## MoReS4 (Pm), +1% uniaxial strain parallel to [100]
r²SCAN+D3(BJ) results
lattice constant a: 5.578 Å
lattice constant b: 3.141 Å
lattice constant c: 6.367 Å
density: 6.380 g/cm³
mean distance to the nearest neighbour: 2.382 Å
shortest distance from S to its first shell of neighbours: 2.366 Å

## CrNaO2 (C2/m), +1.5% uniaxial strain parallel to [001]
DFT-PBEsol results
lattice constant a: 5.027 Å
lattice constant b: 2.977 Å
lattice constant c: 5.677 Å
density: 4.409 g/cm³
mean distance to the nearest neighbour: 2.089 Å
shortest distance from Cr to its first shell of neighbours: 2.003 Å

## OZr3 (R-3c), +0.5% uniaxial strain parallel to [0001]
DFT-PBE results
lattice constant a: 5.651 Å
lattice constant c: 15.71 Å
density: 6.645 g/cm³
mean distance to the nearest neighbour: 2.276 Å
shortest distance from Zr to its first shell of neighbours: 2.276 Å
longest distance from Zr to its first shell of neighbours: 2.276 Å
observed: unstrained OZr3 (R-3c): a = 5.63, c = 15.592 Å (diffraction)

## β-Br4Si, -1.5% uniaxial strain parallel to [001]
r²SCAN+D3(BJ) results
lattice constant a: 10.07 Å
lattice constant b: 6.718 Å
lattice constant c: 10.01 Å
density: 3.484 g/cm³
mean distance to the nearest neighbour: 2.193 Å
shortest distance from Si to its first shell of neighbours: 2.191 Å
observed: Br4Si (P21/c): a = 10.132, b = 6.7, c = 10.239 Å (147 K, synchrotron X-ray powder diffraction, on the paper's own axes); unstrained Br4Si (phase not stated): density = 3.292 g/cm³ (194 K, solid)

## SnPtS3Se (P3m1)
PBE+D3(BJ) results
lattice constant a: 3.646 Å
lattice constant c: 11.01 Å
density: 6.406 g/cm³
mean distance to the nearest neighbour: 2.511 Å
shortest distance from Pt to its first shell of neighbours: 2.410 Å
longest distance from Pt to its first shell of neighbours: 2.416 Å

## Ba2CoHgO4 (P4/mmm)
DFT-PBEsol results
lattice constant a: 3.752 Å
lattice constant c: 9.916 Å
density: 7.117 g/cm³
mean distance to the nearest neighbour: 2.148 Å
shortest distance from Co to its first shell of neighbours: 1.876 Å
longest distance from Co to its first shell of neighbours: 1.876 Å

## Ga4PBi2Sb (I-42m), +4.5% uniaxial strain along [001]
DFT-PBEsol results
lattice constant a: 5.949 Å
lattice constant c: 12.66 Å
density: 6.296 g/cm³
mean distance to the nearest neighbour: 2.525 Å
shortest distance from P to its first shell of neighbours: 2.412 Å
longest distance from P to its first shell of neighbours: 2.412 Å

## ordered W0.6Mo0.4 (Fmmm), -2% biaxial strain parallel to (001)
DFT-PBEsol results
lattice constant a: 3.083 Å
lattice constant b: 4.360 Å
lattice constant c: 22.64 Å
density: 16.22 g/cm³
mean distance to the nearest neighbour: 2.670 Å
shortest distance from W to its first shell of neighbours: 2.670 Å

## CoFe (P21/m)
DFT-PBEsol results
lattice constant a: 2.432 Å
lattice constant b: 3.947 Å
lattice constant c: 4.629 Å
density: 8.724 g/cm³
mean distance to the nearest neighbour: 2.395 Å
β of the conventional cell: 100.5 °
observed: CoFe (phase not stated): density = 8.3 g/cm³ (Permendur, nominal 50% Co)

## FeIn2S4 (Fd-3m), FM spin arrangement
DFT-PBEsol results
lattice constant a: 10.50 Å
density: 4.748 g/cm³
mean distance to the nearest neighbour: 2.378 Å
observed: FeIn2S4 (indite, Fd-3m): a = 10.618 Å (disordered cation model), density = 4.59 g/cm³ (given as specific gravity)

## ordered Mg0.5Zn0.5O (P3m1), +3% biaxial strain parallel to (0001)
DFT (LDA) results
lattice constant a: 3.327 Å
lattice constant c: 19.34 Å
density: 4.361 g/cm³
mean distance to the nearest neighbour: 1.969 Å
shortest distance from O to its first shell of neighbours: 1.960 Å
longest distance from O to its first shell of neighbours: 1.999 Å

## layered perovskite La2Li2O10Ti3, P = 8 GPa
DFT-PBEsol results
lattice constant a: 3.816 Å
lattice constant c: 24.82 Å
density: 5.470 g/cm³
mean distance to the nearest neighbour: 1.949 Å
shortest distance from Li to its first shell of neighbours: 1.950 Å
longest distance from Li to its first shell of neighbours: 1.950 Å
observed: La2Li2O10Ti3 (I4/mmm) at ambient pressure: a = 3.83, c = 26.56 Å (powder X-ray diffraction)